Computed values

When BN (F-43m) is measured, a = 3.615 Å (cubic (fcc)) and the density is 3.47 g/cm³ (zinc blende (c-BN)). With PBE, we obtain for BN in F-43m a lattice parameter a of 3.622 Å, a calculated density of 3.469 g/cm³, an average nearest-neighbor distance ⟨dNN⟩ of 1.568 Å and a shortest interatomic distance d_min of 1.568 Å.
With PBE, we obtain for the (112̄0) face of GaInPAs in P3m1, #156 (film thickness 8.1 Å) a VBM depth below vacuum of 5.21 eV.
Calculations on Al₄CdPt in C2/m, #12 with WC yield a near-Fermi-level density of states (DOS, window half-width ≈ 0.4 eV) of 0.320 states/eV per atom.
Calculations on a neutral S-site vacancy (VS) (next to 1 Nb and 2 W) in a sheet of W₂NbS₆ (27-atom simulation cell) with PBEsol yield a near-Fermi-level density of states (DOS, window half-width ≈ 0.4 eV) of 0.417 states/eV per atom.
With PBEsol, we obtain for the (001) face of hafnium germanate in P2/c, #13 (film thickness 7.4 Å) a VBM depth below vacuum of 5.77 eV.
Calculations on the (101̄0) face of magnesium monosulfide in P6₃mc, #186 (film thickness 3.5 Å) with PBE yield an average nearest-neighbor distance ⟨dNN⟩ of 2.290 Å, a film thickness (nucleus to nucleus) of 4.934 Å and a shortest interatomic distance d_min of 2.218 Å.
Calculations on AlGaIn₃P₂As₃ in Cm, #8 with PET-OMAD-S (machine-learned potential) yield a bulk modulus of 62 GPa.
With PBE, we obtain for Ti substituting for Ta in TaWMo2 in Cmm2 (25% Ti) a lattice parameter a of 3.185 Å, a b of 4.558 Å, a lattice parameter c of 8.979 Å, a mean dopant-site bond length (CN = 8) of 2.785 Å and a volumetric strain based on volume per atom of -0.689 %.
Calculations on GeSiO₄ in Cmmm, #65 with PBEsol+D3(BJ) yield a calculated largest spacing between adjacent energy levels near the Fermi level of 2.651 eV and a calculated electronic gap between occupied and empty levels of 2.651 eV.
Calculations on the (110) face of TiHfN₂ in P4/mmm, #123 (film thickness 8.8 Å) with LDA (remark: doubtful: it includes the strain energy of another functional's geometry) yield an E_surf of 1.82 J m⁻².
In experiments on PtHfSi (Pnma), the volume is 15.91 Å³/atom (diffraction). Calculations on PtHfSi in Pnma, #62 with PBEsol yield a volume per atom of 15.8 Å^3/atom.
In the lab, GaN (P63mc) shows an electron affinity of 4.07 eV. Calculations on the (110) face of zinc blende gallium mononitride (film thickness 11.1 Å) with PBEsol yield an EA of 4.25 eV.